Simulation summary

1. ZnCdSSe in Cm: GLLB-SC theoretical electronic band gap 2.12 eV [lab value: Cd0.5Zn0.5S0.5Se0.5 (wurtzite, P63mc): band gap 2.45 eV (film, 300 K, optical transmission)]
2. Co2Al2GaSi in Imma: MACE-MPA-0 (machine-learned potential) E_form -0.38 eV per atom